DFT results

Q: What does PET-OMat-S (machine-learned potential) give for CuGaSSe in Cc, #9?
A: The Voigt–Reuss–Hill shear modulus is 31.15 GPa and the polycrystalline Young's modulus (Hill) is 80.88 GPa.

Q: What does PBE+D3(BJ) give for VPt2Se6 (vanadium platinum selenide) in C2/m, #12 ((001) in-plane biaxial strain of -3%)?
A: The density of electronic states g(E) within roughly 0.2 eV on either side of the Fermi level is 0.468 states/eV per atom, the spin polarization near the Fermi level is 67.26 %, the maximum local spin moment is 1.332 Bohr magnetons, the energy relative to the unstrained structure is 16.31 meV/atom and the ⟨σ_∥⟩ (tension positive) is -4.215 GPa.

Task: estimate the r2SCAN+D4 result for cubic gallium nitride ((110) in-plane biaxial strain of +2%).
Answer: CBM effective mass 0.16 m_e
Experimentally, unstrained GaN (zincblende, F-43m) has an electron mass of 0.15 m_e.

Task: estimate the PET-OMat-S (machine-learned potential) result for ordered Ta0.5Nb0.5C in P-6m2, #187.
Answer: formation energy from the elements -0.5 eV/atom

Task: estimate the PW91 result for Co3NiSi4 in R3 (-1.5% uniaxial strain along [1-100]).
Answer: density of electronic states g(E) within roughly 0.2 eV on either side of the Fermi level 0.392 states/eV per atom

Q: What does DFT (PBEsol) give for PbCuOS in Pmmm (remark: without LO-TO splitting)?
A: The highest Γ-point phonon frequency is 411 cm^-1.

Q: What does DFT (PBEsol) give for TaNb3AsP3 in Cm, #8 ((001) in-plane biaxial strain of +2%)?
A: The d_max from Ta to its first coordination shell is 2.613 Å and the strain component in the direction normal to (001) is -1.595 %.

Q: What does PBEsol0 give for zinc blende cadmium sulphide in F-43m, #216 ((111) in-plane biaxial strain of +1.5%)?
A: The theoretical electronic band gap is 2.6 eV.
Measurements on unstrained CdS (sphalerite, F-43m) find a band gap of 2.42 eV (298 K).

Task: estimate the vdW-DF-C09 result for TiVO4 (titanium vanadium oxide) in I-4m2, #119 (Imm2 starting structure) (remark: doubtful: it includes the strain energy of another functional's geometry).
Answer: formation energy from the elements -3.0 eV/atom

Q: What does PBE+D3(BJ) give for lutetium oxyiodide in P4/nmm, #129 ((001) in-plane biaxial strain of -2%)?
A: The strain component in the direction normal to (001) is 1.359 %.

Task: estimate the hybrid DFT (HSE06) result for ordered Si0.3125Ge0.6875 in P3m1, #156.
Answer: theoretical minimum direct energy gap 0.804 eV

Q: What does DFT (PBE) give for RuCoIrPtSi8 in Pmm2, #25 ((001) in-plane biaxial strain of -2.4%)?
A: The theoretical electronic band gap is 0.0 eV.

Q: What does rev-vdW-DF2 give for GeSc2Te4 in R3m?
A: The density of electronic states g(E) within roughly 0.2 eV on either side of the Fermi level is 0.224 states/eV per atom.

Q: What does DFT (LDA) give for Ge4NF4Cl in Cm, #8 (remark: doubtful: it relaxed to a cell whose proportions differ from the given one's by over 8%)?
A: The CBM effective mass is 0.44 m_e.

Q: What does DFT (PBEsol) give for LaAlSi2O7 in C2, #5?
A: The formation energy from the elements is -3.0 eV/atom.

Q: What does DFT (PBEsol) give for fluorite-type copper dialuminide in Fm-3m, #225 (remark: without LO-TO splitting)?
A: The highest Γ-point phonon frequency is 287 cm^-1.

Q: What does WC give for rutile MgF2 in P42/mnm (-4.5% uniaxial strain along [100], other dimensions held)?
A: The energy relative to the unstrained structure is 7.949 meV/atom and the stress along the uniaxial loading direction (positive for tension) is -5.170 GPa.

Q: What does PET-MAD-S 1.6 (machine-learned potential) give for In2Sb2Se3Te3 in Imm2 (-3% uniaxial strain along [001])?
A: The energy relative to the unstrained structure is 2.952 meV/atom and the stress along the uniaxial loading direction (positive for tension) is -1.059 GPa.

Q: What does DFT (LDA) give for cubic perovskite potassium lead tribromide?
A: The theoretical electronic band gap is 1.4 eV.

Task: estimate the rev-vdW-DF2 result for MoVS4 (molybdenum vanadium sulfide) in P-6m2, #187 (uniaxially strained by -1% along [1-100]).
Answer: average strain perpendicular to the loading direction 0.207 %

Task: estimate the DFT (LDA) result for the Mg-Sc-Cd-Al compound MgSc4CdAl2 in R-3m, #166 (-3% biaxial strain in (10-10), no Poisson relaxation).
Answer: density of electronic states g(E) within roughly 0.2 eV on either side of the Fermi level 0.694 states/eV per atom, energy relative to the unstrained structure 23.79 meV/atom and ⟨σ_∥⟩ (tension positive) -7.002 GPa

Q: What does TPSS give for SiC3 in P-4m2, #115?
A: The theoretical minimum direct energy gap is 1.874 eV.

Task: estimate the GW (G0W0 from PBE) result for Ga2TeSe in P-6m2 (-2.4% uniaxial strain along [11-20]).
Answer: theoretical electronic band gap 1.1 eV
Experimentally, GaTe0.5Se0.5 (alloy, monoclinic, C2/m) has a band gap of 1.8 eV (nanostructure, photoluminescence).

Q: What does DFT (PBE) give for ordered Hf0.5Ti0.5Si2 in Amm2, #38?
A: The density of electronic states g(E) within roughly 0.2 eV on either side of the Fermi level is 0.230 states/eV per atom.

Q: What does DFT (LDA) give for the Ir-Al compound IrAl4 in C2/m, #12 (at p = 10 GPa)?
A: The volume is 14 Å³ per atom.

Task: estimate the DFT (PBE) result for K4AgInH8 (potassium silver indium hydride) in Cmmm, #65.
Answer: volume 21 Å³ per atom

Q: What does PET-OMAD-S+D3(BJ) (machine-learned potential) give for Sc3In2Al3N8 (scandium indium aluminum nitride) in C2/m, #12 (C2/m atomic arrangement with 33% mixed pairs)?
A: The formation energy from the elements is -1.3 eV/atom.

Task: estimate the DFT (LDA) result for Cd5Se4Te in I-4m2.
Answer: CBM effective mass 0.05 m_e

Q: What does mBJ give for wurtzite boron nitride?
A: The theoretical minimum direct energy gap is 9.681 eV.
When BN (hexagonal (h-BN), P63/mmc) is measured, the smallest direct gap is 6.4 eV (film, 300 K, photocurrent spectroscopy).

Task: estimate the DFT (r2SCAN) result for SbGa3AlP5 in R3m, #160.
Answer: formation energy from the elements -0.3 eV/atom

Task: estimate the PET-OMat-S+D3(BJ) (machine-learned potential) result for Sr2CP2Cl2 in C2/m, #12 ((001) in-plane biaxial strain of -3%).
Answer: volume 26 Å³ per atom

Q: What does rev-vdW-DF2 give for GaB5N3P3 in P3m1 (at 4.5 GPa)?
A: The theoretical electronic band gap is 0.0 eV.